DFT results

Se [C2221] | rev-vdW-DF2 | average volume per atom 28.4 Å³/atom [experiment: Se (P21/c): volume 30.13 Å³/atom (diffraction)]
Sr2CN2H2 [P-3m1] | rMGGAC | calculated band gap Eg 3.61 eV
tin disulfide [R-3m], (10-10) plane strained biaxially by +0.5% | rev-vdW-DF2 (remark: doubtful) | electron effective mass 0.44 m₀
ordered AgIn0.5Ga0.5O2 [P-31m] | DFT (PBEsol) | threshold energy for strong absorption (10 per micrometer) 2.945 eV | reflectance (589 nm) 21.71 % | index of refraction at 589 nm 2.744 | optical extinction coefficient at a wavelength of 589 nm 0.032 | index of refraction at 193 nm 1.472 | optical extinction coefficient at a wavelength of 193 nm 0.769
Sr2Pd4ZnGe3 (strontium palladium zinc germanide) [P-4m2] | hybrid DFT (HSE06) | average DOS within approximately ±0.2 eV of the Fermi level 0.413 states/eV per atom
low cristobalite (silica) | vdW-DF-cx | calculated smallest valence-to-conduction band gap at the same k-point 5.707 eV [experiment: SiO2 (P42/mnm): optical gap 8.75 eV (single crystal, 290 K, optical absorption threshold)]
SrPtAu4 [P-6m2] | SevenNet-l3i5 (machine-learned potential) | formation energy -0.44 eV per atom
MnCo2Ge (manganese cobalt germanide) [Fm-3m], (111) plane strained biaxially by -1% | TM | total magnetic moment per atom 1.25 Bohr magnetons per atom [experiment: unstrained MnCo2Ge (Fm-3m): saturation moment per atom 1.28 μB]
W5Cr4 [I4/mmm] | DFT (PBEsol) | calculated band gap Eg 0.00 eV
Pb4CdS2Se3 [R-3m] | DFT (PBEsol) | formation energy -0.53 eV per atom
NbMo3S2Se6 [P-6m2] | rev-vdW-DF2 | formation energy -0.80 eV per atom
W2VO6 [P42/mnm] | DFT (r2SCAN) | stiffness matrix element C13 179.5 GPa | stiffness matrix element C33 390.5 GPa | stiffness matrix element C44 129.8 GPa | maximum site-projected spin moment 1.651 μB | Poisson's ratio (Voigt–Reuss–Hill average) 0.294 | longitudinal sound velocity vl (polycrystalline) 7.045 km/s